Calculated properties

According to DFT-PBE, Na2InCrO4 in C2/m, #12 ((001)-plane biaxial strain: +0.75%) has a largest Cr–ligand distance in the first coordination shell of 2.080 Å and an out-of-plane strain normal to (001) of -0.401 %.

At the DFT (LDA) level, Cs2Ag2TiS4 in P42/mcm shows an electron effective mass of 0.75 m_0.

At the SevenNet-l3i5 (machine-learned potential) level, W3Ti4MoSi8 in Pm, #6 shows a lowest q = 0 optical phonon frequency ν_opt (minus sign if imaginary) of 80.62 cm-1.

At the r²SCAN+D4 level, MgHgCl4 in P-4m2, #115 shows a volume of 26.8 Å³ per atom.

At the PET-OMAD-S (machine-learned potential) level, a 2D sheet of GeSe (isotropic in-plane strain of +1.6%) shows a strain energy of 3.911 meV per atom and a mean normal membrane stress (tension positive) of 0.927 N/m.

Experiment gives MoSSe (P3m1) an optical gap of 1.68 eV (film, 1 layer, photoluminescence). At the GW (G0W0 from PBE) level, MoSSe in P-3m1, #164 (remark: doubtful) shows a calculated energy band gap of 0.94 eV.

At the DFT-PBEsol level, In3GaNAs3 in Pmm2, #25 shows a formation enthalpy of -0.03 eV per atom.

At the HSE06@PBE level, Hf3ZrO8 in Pmm2 (at 4 GPa) shows a calculated energy band gap of 6.37 eV.

Experimentally, unstrained CsBr (Pm-3m) has a highest zone-centre phonon of 76.39 cm⁻¹ (measured phonon dispersion). According to PBEsol+D3(BJ), rock-salt CsBr in Fm-3m (-3% biaxial strain in the (001) plane) (remark: without LO-TO splitting) has an ω_max(Γ) of 109 cm-1.

According to DFT-PBEsol, InGaAl2Se6 in R3, #146 (under uniaxial strain of +2% in the [11-20] direction, other dimensions fixed) has a nearest-neighbor distance averaged over all atoms of 2.560 Å, a smallest first-neighbour distance of selenium of 2.538 Å and a largest Se–ligand distance in the first coordination shell of 2.852 Å.

In experiments on unstrained SiO2 (quartz, P3121), the band gap is 9.0 eV (approximate). According to DFT-PBEsol, SiO2 in Cc, #9 (uniaxial strain ε = -1.5% along [100]) has a calculated energy band gap of 5.56 eV.

According to DFT-PBEsol, VGe3 in Pm-3n, #223 (uniaxial strain ε = +1.5% along [111]) has a lattice parameter a of 5.015 Å, a ρ of 7.083 g/cc, a nearest-neighbor distance averaged over all atoms of 2.576 Å, a smallest first-neighbour distance of germanium of 2.507 Å, a largest Ge–ligand distance in the first coordination shell of 3.104 Å and an average strain perpendicular to the loading direction of -0.762 %.

According to GFN1-xTB (tight binding), TiS2 in P-3m1 (+1.5% biaxial strain in the (0001) plane) (remark: doubtful: it relaxed to a cell whose proportions differ from the given one's by over 8%; without LO-TO splitting) has an ω_max(Γ) of 307 cm-1.

According to PBE+D3, In4TeSe2S in P3m1, #156 (remark: doubtful: the gap is so narrow that the bands may be crossed or inverted) has a calculated energy band gap of 0.12 eV.

According to PBE+D3(BJ), Li2AuBi in F-43m (remark: without LO-TO splitting) has an ω_max(Γ) of 293 cm-1.

At the LDA (VWN) level, Hf4TiN5 in C2/m, #12 shows a calculated energy band gap of 0.00 eV.

At the DFT-PBE level, hcp Au in P63/mmc shows a density of electronic states g(E) within roughly 0.2 eV on either side of the Fermi level of 0.314 states/eV per atom and an avg. Fermi velocity vF of 12.43 10⁵ m/s.

Experimentally, BaTiO3 (tetragonal, P4mm) has a smallest direct gap of 3.05 eV (single crystal, 298 K, from k^2 extrapolation, optical absorption edge). According to GW (G0W0 from PBE), rhombohedral BaTiO3 has a calculated lowest direct bandgap of 4.645 eV.

In the lab, LaCoO3 (phase not stated) shows a saturation moment per atom of 0.12 μB (10 K, tensile-strained epitaxial film on LSAT(110), magnetization curve). According to DFT-PBE, cubic perovskite LaCoO3 (under an applied pressure of 3 GPa) has a magnetic moment of 0.27 Bohr magnetons per atom.

According to DFT-PBEsol, TiMn2 in P63/mmc (+3% uniaxial strain along [1-100]) has an average strain perpendicular to the loading direction of -1.113 %.

According to DFT (LDA), WHfSTe3 in P3m1 (remark: doubtful: it includes the strain energy of another functional's geometry) has a formation enthalpy of -0.43 eV per atom.

At the DFT-PBEsol level, Nb2C in P-3m1 shows a volume of 13.8 Å³ per atom.

At the DFT (LDA) level, Ba2TiNbO6 in P4/mmm, #123 ((001)-plane biaxial strain: +1%) shows a volume of 13.0 Å³ per atom.

According to PET-MAD-S 1.6+D3(BJ) (machine-learned potential), MgZn4SeTe4 in Imm2, #44 (uniaxial strain ε = +1.2% along [001]) has a strain energy of 0.534 meV per atom and a uniaxial normal stress (compression negative) of 0.507 GPa.

According to DFT-PBEsol, Sn2Ge2SeS2Te in Pm, #6 (Pm atomic arrangement with 44% mixed pairs) has a volume of 24.1 Å³ per atom.

At the PET-OMAD-S (machine-learned potential) level, AlWCP in P3m1, #156 (remark: without LO-TO splitting) shows an ω_max(Γ) of 583 cm-1.

According to DFT-PBEsol, Ba2CuTeO6 in I4/mmm, #139 has a formation enthalpy of -1.85 eV per atom.

Experimentally, LaZn2 (Imma) at ambient pressure has a volume of 23.00 Å³/atom (diffraction). According to RPBE, LaZn2 in P6/mmm, #191 (under an applied pressure of 3 GPa) has a volume of 22.4 Å³ per atom.

According to DFT-PBE, cubic K2SnBr6 in Fm-3m (-1% biaxial strain in the (110) plane) has a strain energy of 0.433 meV per atom and a mean in-plane stress (negative in compression) of -0.200 GPa.

At the DFT-PBEsol level, InGa4AlP6 in R3 shows an electron effective mass of 0.15 m_0.

According to SevenNet-l3i5 (machine-learned potential), Ag2CuSn in Pmm2, #25 has a formation enthalpy of 0.04 eV per atom.

At the PET-MAD-S 1.6+D3(BJ) (machine-learned potential) level, Hg2STe in P3m1, #156 (constrained to the Cd2STe lattice) shows a C44 of 10.51 GPa, an isotropic Poisson ratio (VRH) of 0.386, a polycrystalline longitudinal elastic wave velocity vl of 2.972 km s⁻¹, a transverse sound velocity vt of the polycrystalline aggregate of 1.278 km s⁻¹ and a θD^el of 139.2 K.